DFT results

formula & space group & experiment & functional & cell volume per atom [A^3/atom] \\
\hline
quartz (silicon dioxide) & #152 & volume 12.58 Å³/atom (298 K, diffraction) & BKS (force field) & 13 \\